Simulation summary

1. Ba3(AsO4)2 [R-3m]: r2SCAN ε(0) 18.6
2. Rb7NbAs4 [Pmn21]: HSE06 theoretical smallest valence-to-conduction band separation at the same k-point 1.66 eV [experiment: band gap 1.8 eV]
3. MgMnSeS [P4/nmm]: HSE06 theoretical energy band gap 2.49 eV
4. MoS$_3$ [P-1]: HSE06+D3 theoretical energy band gap 0.00 eV
5. Tc$_3$Sb$_7$ [Im-3m]: r2SCAN formation energy per atom -0.10 eV atom⁻¹
6. RbIn$_4$Br$_5$ [P4/mmm]: r2SCAN+rVV10 theoretical energy band gap 1.59 eV
7. TeSe$_2$ [P-3m1]: HSE06 theoretical energy band gap 0.00 eV
8. Li$_2$Ge$_3$ON$_4$ [Cm]: r2SCAN theoretical density 4.64 g/cm³, E$_{compound}$ − E$_{competing}$ phases 35 meV/atom, atomisation energy per atom 4.44 eV atom⁻¹
9. Nb4BAs3 [P-6m2]: r2SCAN formation energy per atom -0.57 eV atom⁻¹
10. SrNiO2 [Cmcm]: r2SCAN volume per atom 13.8 Å^3/atom [experiment: volume 14.34 Å³/atom (diffraction)]
11. Li$_2$MgSnTe$_4$ [I-4]: r2SCAN total magnetic moment per atom 0.00 μB/atom
12. Li$_2$AgFeF$_6$ [R3]: r2SCANh max. atomic moment 4.07 Bohr magnetons, magnetization 0.00 T, energy of the lowest non-ferromagnetic order relative to the ferromagnetic state -1 meV per magnetic atom
13. CuBeP [F-43m]: LAK total magnetic moment per atom 0.00 μB/atom
14. HfBeB [I4$_1$md]: r2SCAN formation energy per atom -0.64 eV atom⁻¹
15. scheelite-type CaMoO$_4$ [I4$_1$/a]: r2SCAN theoretical density 4.27 g/cm³, E$_{compound}$ − E$_{competing}$ phases -186 meV/atom, atomisation energy per atom 5.93 eV atom⁻¹ [experiment: density 4.255 g/cm³ (tetragonal, X-ray density)]
16. BiBrF2 [Pmmn]: vdW-DF-cx formation energy per atom -1.80 eV atom⁻¹
17. Tl$_2$HgSnSe$_4$ [I-42m]: r2SCAN theoretical density 7.47 g/cm³, E$_{compound}$ − E$_{competing}$ phases -9 meV/atom, atomisation energy per atom 2.69 eV atom⁻¹ [experiment: density 7.7871 g/cm³ (tetragonal, X-ray density)]
18. CaNiZnSi [Cmcm]: r2SCAN planar-surface α$_s$ 32 %, −ε$_1$/ε$_2$ at 633 nm 0.82, power reflection coefficient at 633 nm 65 %, T$_{vis}$ (daylight, 10 nm thick film) 42 %, reflectance difference between polarizations at 633 nm 26 points, average interband ε$_2$ from 800 to 2500 nm 29.2
19. Rb$_2$ZrS$_2$F$_2$ [C2/m], start: r²SCAN: GW (G0W0@r2SCAN) theoretical energy band gap 3.61 eV
20. Pt$_3$SeSBr$_2$ [Imm2]: r2SCAN formation energy per atom -0.41 eV atom⁻¹
21. CsSb$_3$Te$_2$ [Cm]: r2SCAN+rVV10 with independent particles and HSE06's gap independent-particle electronic dielectric constant 21.31, polarization anisotropy of the absorption onset 0.09 eV, theoretical maximum solar cell efficiency for a film 30 nm thick 16.4 %, absorption coefficient at 589 nm 58.01 per μm
22. Tl$_2$PtBr$_4$ [Cmmm]: rev-vdW-DF2 formation energy per atom -0.52 eV atom⁻¹
23. La2H5 [I41/amd]: r2SCAN+rVV10 largest principal plasma frequency 3.04 eV, difference between the maximum and minimum plasma frequencies 1.16 eV
24. Sr3BiCuSnTe6 [P63]: r2SCAN volume per atom 35.0 Å^3/atom
25. CdGa$_4$Bi$_4$S [R3m]: r2SCAN+rVV10 theoretical density 6.92 g/cm³, E$_{compound}$ − E$_{competing}$ phases 22 meV/atom, atomisation energy per atom 2.81 eV atom⁻¹, density of states at the Fermi level 0.02 per eV per atom
26. NbOI2Cl [C2]: optB86b-vdW theoretical smallest valence-to-conduction band separation at the same k-point 1.17 eV
27. spinel CuIr$_2$S$_4$: phonons alone in r2SCAN, at 300 K r2SCAN electron mean free path at 300 K 1.8 nm
28. Cs2Te2 [Immm]: G0W0 with spin-orbit coupling theoretical energy band gap 2.57 eV
29. SiAs [P6$_3$/mmc]: DD-r2SCANH with spin-orbit coupling theoretical energy band gap 0.96 eV [experiment: SiAs (C2/m): band gap 1.45 eV (powder, diffuse reflectance)]
30. Dy$_3$AgGeS$_7$ [P6$_3$]: r2SCAN hydrostatic piezoelectric coefficient d$_h$ 9.2 pC/N, algebraically smallest principal piezoelectric strain constant under a polar-axis field -19.7 pC/N, max. piezoelectric shear coefficient d$_{shear}$ 54.1 pC/N, max. thickness-shear k² 20.7 %
31. SrRe2O8 [P21/c]: HSE06, on the structure from r2SCAN, of the electrons alone, at long wavelengths HSE06 refractive index 1.597, HSE06-calculated refractive-index anisotropy Δn 0.015
32. LiSnP [R-3m]: r2SCAN+rVV10 formation energy per atom -0.41 eV atom⁻¹